Computed values

- palmierite-type Ba3Nb2O8, Nb-site Au (AuNb), 1 in 4: r²SCAN total magnetic moment per cell 2 Bohr magnetons, maximum site-projected spin moment 0.550 Bohr magnetons
- trigonal ZnO (zinc oxide) (space group P3m1): HSE06 calculated widest gap in the density of states around E_F 2.501 eV, calculated highest occupied to lowest unoccupied eigenvalue gap 2.501 eV [expt.: ZnO (phase not stated): band gap 3.37 eV (bulk literature value)]
- triclinic HfNbTi2C4 (hafnium niobium titanium carbide) (space group P-1): r2SCAN+SOC electronic density of states near the Fermi level (within about 0.4 eV) 0.222 states/eV per atom
- monoclinic V2CdBr6 (vanadium cadmium bromide) (space group C2/m), atomically thin sheet, 1 layer: HSE06+D3 (remark: not the ground state) calculated bandgap 3.50 eV
- Ga3Al2P2Sb3 (space group R3m), neutral Ga-on-Al antisite (next to 3 P and 1 Sb), 30-atom cell: r²SCAN electronic density of states near the Fermi level (within about 0.4 eV) 0.034 states/eV per atom
- rhombohedral Hf4Zr3C7 (hafnium zirconium carbide) (space group R-3m): HSE06 electronic density of states near the Fermi level (within about 0.4 eV) 0.106 states/eV per atom
- rutile HfO2, neutral vacancy on the Hf sublattice (VHf), 24-atom cell, Hf-rich: MACE-MPA-0 (machine-learned potential) E_form 16.68 eV
- rhombohedral Ba-Sr-Ca compound Ba2Sr2Ca3 (space group R-3m): HISS electronic density of states near the Fermi level (within about 0.4 eV) 1.182 states/eV per atom
- tetragonal Th-Pt compound ThPt2(100) (space group I4/mmm), 4.1 Å film: r²SCAN mean nearest-neighbour distance 2.829 Å, separation of the film's two opposite outermost atomic planes 2.413 Å, shortest interatomic distance 2.826 Å
- 2H-SiC (space group P63mc), Zn substituting for Si, 1 in 18: HSE06 calculated widest gap in the density of states around E_F 2.716 eV, calculated highest occupied to lowest unoccupied eigenvalue gap 0.000 eV [expt.: undoped SiC (2H, P63mc): band gap 3.33 eV]
- triclinic Pd-Ni compound Pd13Ni2 (space group P-1): r²SCAN a-axis length 4.742 Å, b lattice parameter 6.705 Å, lattice parameter c 7.262 Å
- trigonal Mo2PtC (molybdenum platinum carbide) (space group P-3m1), C-site S (SC), 1 in 9: r²SCAN a-axis length 2.932 Å, lattice parameter c 7.098 Å, average bond length at the dopant site (6 nearest neighbors) 2.272 Å, atomic volume change ΔΩ/Ω_0 2.028 %
- tetragonal MgCdSe2 (magnesium cadmium selenide) (space group P-4m2), Se-site P (PSe), 1 in 16: WC total magnetic moment per cell 0.951 Bohr magnetons, maximum site-projected spin moment 0.352 Bohr magnetons
- tetragonal Ga2PSb (space group I-42d), P-site Ge (GeP), 1 in 10: r²SCAN substitution energy E_sub 1.34 eV
- monoclinic TiVWSi6 (titanium vanadium tungsten silicide) (space group P2): PBEsol electronic density of states near the Fermi level (within about 0.4 eV) 0.380 states/eV per atom
- Mn5Si3-type Zr5Si3 (space group P63/mcm), Ca substituting for Zr (8-fold site), 10% Ca: r²SCAN a-axis length 8.011 Å, lattice parameter c 5.664 Å, average bond length at the dopant site (8 nearest neighbors) 2.882 Å, atomic volume change ΔΩ/Ω_0 2.054 %
- tetragonal Ta-Pt-Zn compound Ta4Pt5Zn(101) (space group P4/mmm), 8.3 Å film: r2SCAN+SOC electronic density of states near the Fermi level (within about 0.2 eV) 0.627 states/eV per atom
- δ′-Ti2N (space group I41/amd), Ti-site Cd (CdTi), 1 in 20: LDA electronic density of states near the Fermi level (within about 0.4 eV) 0.550 states/eV per atom
- cubic Ce-Ag-Cd compound CeAgCd2 (space group Fm-3m), neutral vacancy on the Ce sublattice (VCe), 32-atom cell, from the pure elements: PBEsol E_form 0.39 eV
- Hg3ZnTe4 (space group I-42m): PBEsol volume 32.7 Å³ per atom
- UCu2P2 (space group P-3m1): HSE06 electronic density of states near the Fermi level (within about 0.2 eV) 0.122 states/eV per atom, spin polarization near the Fermi level 99.10 %, maximum site-projected spin moment 1.817 Bohr magnetons [expt.: ordered moment 2 μB (for U)]
- α-MoB2 (space group P6/mmm), neutral interstitial C (C(i)), 24-atom cell: LDA electronic density of states near the Fermi level (within about 0.4 eV) 0.352 states/eV per atom
- orthorhombic BaGa2B2O7 (space group Cmcm), Ga-site Al (AlGa), 1 in 4: GW (G0W0@r2SCAN) calculated widest gap in the density of states around E_F 7.039 eV, calculated highest occupied to lowest unoccupied eigenvalue gap 7.039 eV
- ZrVS2Se2 (space group P-3m1), P substituting for S, 1 in 8: r2SCAN+D3(BJ) (remark: doubtful: the cells may differ in a second way, such as a distortion that only some of them made, so their differences needn't come from the stated change) a-axis length 3.588 Å, lattice parameter c 11.50 Å, atomic volume change ΔΩ/Ω_0 -1.091 %